Calculated properties

SnPt4S3Se7 (P3m1) by DFT (LDA) (remark: doubtful: it relaxed to a cell whose proportions differ from the given one's by over 8%) → calculated band gap 0.00 eV
TaW5 (Cmmm, no. 65), at 6 GPa by DFT-r2SCAN → calculated band gap 0.00 eV
GeSiC2 (R3m, no. 160), +1% uniaxial strain along [0001], other dimensions held by DFT-HSE06 → calculated band gap 1.08 eV
face-centered cubic iridium, -0.8% biaxial strain in the (111) plane by DFT-PBEsol → calculated band gap 0.00 eV [experiment: unstrained Ir (Fm-3m): band gap = 0 eV (a metal, no gap)]